Task: estimate the DFT (PBEsol) result for Lu1 Pr1 Se3 (Cmcm).
Answer: lattice constant a 3.993 Å, lattice constant b 12.921 Å and lattice constant c 9.865 Å
Experimentally, it has a = 4.005, b = 12.996, c = 9.865 Å (193 K, diffraction, on the paper's own axes).

Task: estimate the rev-vdW-DF2 result for TiNiSb (F-43m).
Answer: lattice constant a 5.919 Å
Measurements on TiNiSb (F-43m) find a = 5.872 Å (diffraction).

Task: estimate the PBE+D3 result for Gd1 Rh2 Si2 (I4/mmm).
Answer: lattice constant a 4.026 Å and lattice constant c 9.938 Å
As measured, Gd1 Rh2 Si2 (I4/mmm) has a = 4.042, c = 9.986 Å (ThCr2Si2-type tetragonal, powder X-ray diffraction).

Q: What does MS2 give for Au1 I1 Te1 (P2_1/c)?
A: The lattice constant a is 7.612 Å, the lattice constant b is 7.728 Å, the lattice constant c is 7.261 Å and the cell angle β is 104.54 degrees.
When Au1 I1 Te1 (P21/c) is measured, a = 7.313, b = 7.624, c = 7.255 Å (crystal structure determination, on the paper's own axes).

Q: What does optB88-vdW give for Br2 Hg3 Se2 (C2/m)?
A: The lattice constant a is 17.748 Å, the lattice constant b is 9.407 Å, the lattice constant c is 10.026 Å and the cell angle β is 90.58 degrees.
Measurements on it find a = 17.529, b = 9.408, c = 9.775 Å (on the paper's own axes).

Q: What does r2SCAN+D3 give for Li2Mo2O5(SeO3)2 (Pmn21)?
A: The lattice constant a is 8.246 Å, the lattice constant b is 16.559 Å and the lattice constant c is 19.109 Å.

Task: estimate the revPBE result for rock-salt cesium hydride (Fm-3m).
Answer: lattice constant a 6.612 Å
Measurements on CsH (Fm-3m) find a = 6.376 Å (rock salt, X-ray diffraction).

Task: estimate the BEEF-vdW result for Ge1 P4 Rb4 Se12 (Pca2_1).
Answer: lattice constant a 14.820 Å, lattice constant b 7.635 Å and lattice constant c 25.110 Å
In experiments on Ge1 P4 Rb4 Se12 (Pca21), a = 14.188, b = 7.357, c = 24.291 Å (293 K, diffraction, on the paper's own axes).

Q: What does revPBE give for Ga2Sn2S5 (Pna21)?
A: The lattice constant a is 12.968 Å, the lattice constant b is 6.553 Å and the lattice constant c is 11.220 Å.
Measurements on it find a = 12.41, b = 6.22, c = 10.88 Å (diffraction, on the paper's own axes).

Task: estimate the DFT (PBE) result for Cs1 Cu1 S6 (P-1) (remark: it relaxed far from the starting structure).
Answer: lattice constant a 7.625 Å, lattice constant b 11.422 Å, lattice constant c 11.409 Å, cell angle α 75.23 degrees, cell angle β 83.11 degrees and cell angle γ 77.19 degrees

Task: estimate the HSE06+D3 result for Cu2 Sc1 (I4/mmm).
Answer: lattice constant a 3.221 Å and lattice constant c 8.225 Å

Q: What does hybrid DFT (HSE06) give for alpha-bismuth triborate (C2)?
A: The lattice constant a is 6.914 Å, the lattice constant b is 5.383 Å, the lattice constant c is 6.598 Å and the cell angle β is 105.30 degrees.
As measured, BiB3O6 (C2) has a = 7.12, b = 4.995, c = 6.508 Å (four-circle X-ray diffraction, on the paper's own axes).

Q: What does PBE+U give for Bi1 Mn2 O5 (Pbam)?
A: The lattice constant a is 7.692 Å, the lattice constant b is 8.638 Å and the lattice constant c is 5.868 Å.
When it is measured, a = 7.53, b = 8.528, c = 5.754 Å (orthorhombic Pbam, phase P1 (magnetic ground state), 10 K, synchrotron powder XRD, on the paper's own axes).

Q: What does DFT (PBEsol) give for La1 Pt1 (Cmcm)?
A: The lattice constant a is 3.941 Å, the lattice constant b is 10.974 Å and the lattice constant c is 4.502 Å.
As measured, it has a = 3.974, b = 11.037, c = 4.558 Å (on the paper's own axes).

Task: estimate the BLYP result for α-strontium metasilicate.
Answer: lattice constant a 12.587 Å, lattice constant b 7.295 Å, lattice constant c 11.070 Å and cell angle β 111.64 degrees
In the lab, it shows a = 12.305, b = 7.129, c = 10.861 Å (single crystal, single-crystal diffraction, on the paper's own axes).

Q: What does SCAN give for braunite (Mn7SiO12)?
A: The lattice constant a is 9.424 Å and the lattice constant c is 18.658 Å.
In experiments on it, a = 9.408 Å (braunite).

Task: estimate the DFT-LDA result for Zr2InC MAX phase.
Answer: lattice constant a 3.308 Å and lattice constant c 14.781 Å
In the lab, it shows a = 3.34, c = 14.91 Å (MAX phase).

Q: What does LAK give for tetragonal pentamolybdenum trisilicide?
A: The lattice constant a is 9.717 Å and the lattice constant c is 4.940 Å.
Experimentally, Mo5Si3 (I4/mcm) has a = 9.643, c = 4.91 Å (D8m).

Task: estimate the LAK result for Heusler Mn2VGa (Fm-3m).
Answer: lattice constant a 6.203 Å
Measurements on it find a = 5.895 Å (polycrystal, 295 K, neutron diffraction).

Q: What does MS2 give for Ba1 I4 O12 Pd1 (P1)?
A: The lattice constant a is 5.853 Å, the lattice constant b is 7.360 Å, the lattice constant c is 8.021 Å, the cell angle α is 105.23 degrees, the cell angle β is 93.96 degrees and the cell angle γ is 112.96 degrees.

Q: What does SCAN give for NaCl-type thulium arsenide?
A: The lattice constant a is 5.696 Å.
In the lab, it shows a = 5.719 Å (NaCl structure).

Task: estimate the DFT (r2SCAN) result for aluminum oxychloride (AlOCl) (Pmmn).
Answer: lattice constant a 3.152 Å and lattice constant c 8.093 Å
As measured, it has a = 3.61, b = 3.62, c = 7.67 Å (diffraction, on the paper's own axes).

Q: What does vdW-DF-cx give for Hg3 S4 Tl2 (C2/c)?
A: The lattice constant a is 11.483 Å, the lattice constant b is 6.731 Å, the lattice constant c is 12.918 Å and the cell angle β is 115.27 degrees.

Q: What does DFT (PBEsol) give for In1 P2 Se6 Tl1 (P-1)?
A: The lattice constant a is 6.433 Å, the lattice constant b is 7.583 Å, the lattice constant c is 12.056 Å, the cell angle α is 100.69 degrees, the cell angle β is 93.68 degrees and the cell angle γ is 113.30 degrees.